First-principles data

Formula & Symmetry & System & measured & Method & Remark & Result \\
\hline
(0001)-oriented hcp Cu surface & - & 14.9 Å thick layer & - & DFT-PBE & - & average nearest-neighbour interatomic distance 2.565 Å; geometric slab thickness excluding atomic radii 12.67 Å; separation of the closest pair of atoms 2.565 Å \\
(1 1 0)-oriented zinc-blende GaP surface & F-43m & 9.7 Å thick layer & electron affinity 3.74 eV ((110) face, photoemission ionisation energy less the band gap) & DFT-PBEsol & - & E$_{vac}$ − E$_{CBM}$ 4.4 eV \\
(0 0 1)-oriented Cd surface & Fm-3m & 13.5 Å thick layer & - & PBE+SOC & doubtful & density of electronic states g(E) within roughly 0.2 eV on either side of the Fermi level 0.389 states/eV per atom \\
(0 0 1)-oriented body-centered tetragonal In surface & - & 9.1 Å thick layer & - & DFT-PBE & doubtful & density of electronic states g(E) within roughly 0.2 eV on either side of the Fermi level 0.580 states/eV per atom \\
cubic SbNa3 & Fm-3m & (110) surface, 5.3 Å film & - & AM05 & doubtful: it includes the strain energy of another functional's geometry & E$_{surf}$ 0.4 J/m² \\
SnTaVS6 & P312 & sheet, 2 layers & - & PBE+D3(BJ) & doubtful: the cells may differ in a second way, such as a distortion that only some of them made, so their differences needn't come from the stated change & work function Φ 5.5 eV \\
HfZrO4 & P-4m2 & Y substituting for Hf, 12.5% Y & - & rVV10 & - & calculated occupied-unoccupied gap 0.000 eV \\
(1 0 0)-oriented Zn$_{2}$CaGe$_{2}$ surface & P4/nmm & 4.2 Å thick layer & - & DFT (LDA) & - & density of electronic states g(E) within roughly 0.2 eV on either side of the Fermi level 0.394 states/eV per atom \\
AuBe5-type Ni$_{5}$Hf & - & Pd$_{Ni}$ (16-fold site), 1 in every 20 substituted & - & DFT-PBE & doubtful: it includes the strain energy of another functional's geometry & substitution energy -0.6 eV \\
(1 0 0)-oriented RuAsN surface & Pmn2$_{1}$ & 4.2 Å thick layer & - & DFT-PBEsol & - & work function Φ 4.6 eV \\
SnGe5Si2 & P3m1 & neutral Ge vacancy (next to 3 Si and 1 Sn), 32-atom cell, from the pure elements & - & DFT-PBEsol & - & energy of formation 1.3 eV \\
AlGa$_{2}$N$_{2}$As & P3m1 & Cd$_{Al}$, 1 in every 4 substituted & - & SCAN & - & density of electronic states g(E) within roughly 0.4 eV on either side of the Fermi level 0.083 states/eV per atom \\
CeO$_{2}$ & I4$_{1}$/amd & V$_{Ce}^{×}$, 30-atom host supercell, Ce-rich regime & - & r2SCAN+D3(BJ)-ATM & doubtful: it includes the strain energy of another functional's geometry & energy of formation 18.2 eV \\
tetragonal perovskite VPbO$_{3}$ & - & N$_{O}$ (1-fold site), 1 in every 18 substituted & - & DFT-PBEsol & - & substitution energy 2.5 eV \\
ordered Hf$_{0.75}$Zr$_{0.25}$O$_{2}$ & I-42m & - & - & DFT-PBE & - & electron effective mass 0.88 m₀ \\
Ca2Ti2MnO8 & C2/m & neutral O vacancy (next to 2 Ti), 26-atom cell, from the pure elements & - & DFT-r2SCAN & doubtful: it includes the strain energy of another functional's geometry & energy of formation 5.7 eV \\
ordered Mg$_{0.5}$Zn$_{0.5}$O & P3m1 & F$_{i}^{×}$, pure-element reservoirs, 36-atom supercell & - & BLYP & doubtful: it includes the strain energy of another functional's geometry & energy of formation 0.0 eV \\
NbTa$_{3}$Hf$_{2}$C$_{6}$ & Pm & - & - & r2SCAN+SOC & - & density of electronic states g(E) within roughly 0.4 eV on either side of the Fermi level 0.269 states/eV per atom \\
PbSnSSe & R3m & - & - & PET-OMat-S (machine-learned potential) & - & bulk modulus B 38 GPa \\
rhombohedral BN & - & sheet, 3L & - & HSE06@PBE & doubtful & valence band maximum below the vacuum level 6.7 eV \\
BiSbI6 & R3 & sheet, 1 layer & - & PBE+D3(BJ) & - & E$_{vac}$ − E$_{CBM}$ 3.9 eV \\
Ga$_{5}$InP$_{3}$As$_{3}$ & Cm & - & - & PET-OMAD-S (machine-learned potential) & - & bulk modulus B 68 GPa \\
SnTiSrBaO$_{6}$ & I-4 & - & - & MACE-MPA-0+D3(BJ) (machine-learned potential) & doubtful: the cell and its end members may not have kept one structure & ΔE$_{mix}$ vs. I4/m Sr$_{2}$TiSnO$_{6}$ and I4/m Ba$_{2}$TiSnO$_{6}$ 10.39 meV/atom \\
2H-SnS$_{2}$ & P-3m1 & Hf$_{Sn}$, 1 in every 9 substituted & undoped SnS2 (CdI2 type, P-3m1): band gap 2.22 eV (single crystal, 300 K, indirect, allowed transitions, optical absorption) & HSE06@PBE & - & calculated largest gap near E$_{F}$ 1.826 eV; calculated occupied-unoccupied gap 1.826 eV \\
SnSSe & P6$_{3}$mc & As$_{Se}$, at a (0001) biaxial strain of +1.6% (ordered structure's axes), site fraction 1/8 & - & PBE+D3(BJ) & - & a-axis lattice constant 3.814 Å; cell parameter along the c axis 11.18 Å; avg. dopant–NN distance (3 neighbors) 2.709 Å; atomic volume change ΔΩ/Ω$_{0}$ -3.186 % \\
ordered Ge$_{0.5}$Sn$_{0.5}$O$_{2}$ & P2$_{1}$/c & - & - & MS2 & doubtful: it includes the strain energy of another functional's geometry & enthalpy of formation -1.8 eV/atom \\
(0 1 0)-oriented Sn$_{2}$Ge$_{4}$Se$_{3}$Te$_{3}$ surface & Cm & 18.8 Å thick layer & - & rev-vdW-DF2 & - & calculated smallest direct gap 0.445 eV \\
AlGaMgO$_{4}$ & Imma & Bi$_{Mg}$, 1 in every 4 substituted & - & revTPSS & doubtful & total magnetic moment per cell 0.462 μB; maximum local spin moment 0.184 μB \\
BaCaW2O8 & I-4 & - & - & DFT-PBE & doubtful & electron effective mass 1.88 m₀ \\
(0 1 0)-oriented Cd$_{2}$MgTe$_{3}$ surface & Imm2 & 20.6 Å thick layer & - & DFT-PBEsol & - & average nearest-neighbour interatomic distance 2.781 Å; geometric slab thickness excluding atomic radii 18.72 Å; separation of the closest pair of atoms 2.755 Å \\
GeSi$_{2}$C$_{2}$Sn & I-4m2 & V$_{Si}^{×}$, pure-element reservoirs, 30-atom supercell & - & DFT-r2SCAN & - & energy of formation 0.8 eV \\
Li$_{2}$Na$_{2}$SeS$_{3}$ & P3m1 & - & - & PBE+D3(BJ) & - & hole eff. mass (directional harmonic avg.) 1.421 m₀ \\